DFT results

PBE run on Ba2SnTiO6 (P4/mmm), (110) plane strained biaxially by -0.5% finished: theoretical smallest direct gap = 2.071 eV
PBE run on cubic perovskite calcium hafnate (Pm-3m) finished: theoretical smallest direct gap = 4.148 eV
GW (G0W0 from PBE) run on Ag2ClI (P3m1) finished: theoretical smallest direct gap = 2.013 eV
GW (G0W0 from PBEsol) run on Li2SrSnS4 (I-42m), at p = 1 GPa finished: theoretical smallest direct gap = 3.918 eV [observed: Li2SrSnS4 (I-42m) at ambient pressure: band gap = 3.1 eV (powder, optical absorption edge)]
PBEsol run on Ba2ZrPbO6 (P4/mmm) finished: theoretical smallest direct gap = 1.535 eV
GLLB-SC run on cubic Cs3Sb (Fm-3m), -1.2% uniaxial strain along [110] finished: theoretical smallest direct gap = 2.841 eV [observed: unstrained Cs3Sb (alloy, Fd-3m): band gap = 1.6 eV (300 K)]
HSE06 run on cubic aluminum nitride (F-43m), (001) plane strained biaxially by +0.8% finished: theoretical smallest direct gap = 5.382 eV [observed: AlN (F-43m): smallest direct gap = 5.93 eV (film, spectroscopic ellipsometry)]
PBEsol run on MgCdS2 (R3m), (10-10) plane strained biaxially by -3% finished: theoretical smallest direct gap = 1.771 eV
HSE06@PBE run on Hf3ZrO8 (Pmm2), (100) plane strained biaxially by -0.8% finished: theoretical smallest direct gap = 6.482 eV
GW (G0W0 from PBE) run on anatase TiO2 (I41/amd), +1.5% shear strain between [110] and [001] finished: theoretical smallest direct gap = 3.952 eV [observed: unstrained TiO2 (anatase, I41/amd): smallest direct gap = 3.98 eV (experiment quoted from earlier work)]
PBE run on Ag6GeMoS8 (Pm) finished: theoretical smallest direct gap = 0.880 eV
r²SCAN run on Nb2O5 (niobium(V) oxide) (Pmmn) finished: theoretical smallest direct gap = 3.421 eV [observed: Nb2O5 (orthorhombic, Pbam): band gap = 3.5 eV]